Calculated properties

## sodium monoxide (Na2O) [Pn-3m, #224]
PET-OMAD-S+D3(BJ) (machine-learned potential) results
V/N: 20 Å³ per atom
lab value: Na2O (Fm-3m): volume 14.25 Å³/atom (diffraction)

## TaW [R-3m, #166]
PET-OMat-S (machine-learned potential) results
V/N: 17 Å³ per atom

## TaSiC2 [R3m], -0.8% uniaxial strain along [1-100]
rVV10 results
DOS within ~0.2 eV of EF: 0.389 states/eV per atom
mean carrier speed at the Fermi energy: 3.635 10⁵ m/s

## Ga4As3Bi [P-4m2, #115]
rev-vdW-DF2 results
remark: doubtful: it includes the strain energy of another functional's geometry
E_f: -0.2 eV atom⁻¹

## CdSiSeTe2 [R3m], -3.6% biaxial strain in the (0001) plane, other dimensions held
rVV10 results
average nearest-neighbor distance ⟨dNN⟩: 2.775 angstrom
minimum distance from Se to its nearest neighbors: 2.694 angstrom
longest center-to-vertex distance in the Se coordination polyhedron: 2.889 angstrom

## CsCrSe2O6 [P63mc, #186]
PBE+U results
E_f: -1.7 eV atom⁻¹

## ordered CaZnS1.5Se0.5 [P3m1, #156]
GGA-PBE results
bulk modulus B: 46 GPa

## zinc-blende ZnSe [F-43m, #216], +1% (111) biaxial strain
PBE+D3(BJ) results
V/N: 23 Å³ per atom
lab value: unstrained ZnSe (F-43m): volume 22.76 Å³/atom (diffraction)

## L21 TaRu2Al
GGA-PBE results
cell length a: 6.183 angstrom
calculated density: 11.52 g/cm³
average nearest-neighbor distance ⟨dNN⟩: 2.677 angstrom
lab value: a = 6.13 Å (powder X-ray diffraction)

## hcp aluminium [P63/mmc, #194], -2.4% (0001) biaxial strain
GGA-PBE results
remark: without LO-TO splitting
top zone-centre optical mode: 296 cm^-1

## Pb2HfNbO6 [P4/mmm, #123], +2.4% (110) biaxial strain
vdW-DF2 results
DOS within ~0.2 eV of EF: 0.449 states/eV per atom

## Sr2TiRuO6 [P4/mmm, #123], +1.2% (100) biaxial strain
r2SCAN meta-GGA results
magnetic moment per atom: 0.2 μ_B/atom

## AlB3P4 [Imm2, #44]
r²SCAN+D3(BJ) results
V/N: 17 Å³ per atom

## wurtzite gallium mononitride [P63mc, #186]
PET-MAD-S 1.6+D3(BJ) (machine-learned potential) results
V/N: 11 Å³ per atom
lab value: volume 11.52 Å³/atom (diffraction)

## Ag2AuSn [Pm, #6]
MACE-MPA-0 (machine-learned potential) results
bulk modulus B: 71 GPa

## BiSbTe3, two-dimensional (2D) nanosheet
GGA-PBE results
E_vac − E_VBM: 5.2 eV

## WVO4 [P21/c, #14], FM ordering
GGA-PBE results
DOS within ~0.4 eV of EF: 0.551 states/eV per atom
spin polarization P close to the Fermi level: 28.11 %
largest local spin magnetic moment μ_spin: 1.831 μB

## PbSiCTe [R3m, #160]
DFT-LDA results
E_f: 0.7 eV atom⁻¹

## InPN2 [P3m1, #156]
GGA-PBE results
calculated density: 5.161 g/cm³
average nearest-neighbor distance ⟨dNN⟩: 1.932 angstrom
cell length a: 3.593 angstrom
lattice constant c: 5.003 angstrom
average distance from the P site to its first coordination shell: 1.715 angstrom

## HfSnS4, two-dimensional (2D) nanosheet
WC results
E_vac − E_VBM: 6.6 eV

## Ga2AlP3 [P3m1, #156]
DFT-LDA results
calculated density: 3.620 g/cm³
average nearest-neighbor distance ⟨dNN⟩: 2.341 angstrom
cell length a: 3.828 angstrom
lattice constant c: 9.375 angstrom
mean bond length between the P site and its 4 nearest neighbours: 2.344 angstrom

## cubic perovskite caesium magnesium fluoride, +0.8% (001) biaxial strain
GGA-PBEsol results
static dielectric constant κ: 8

## ordered AlP0.25As0.25Sb0.5 [Cm, #8], -1% (100) biaxial strain
GGA-PBEsol results
V/N: 25 Å³ per atom

## CaZnO2 [P-4m2, #115], +0.75% (001) biaxial strain
RPBE+D3+U results
theoretical energy gap: 1.6 eV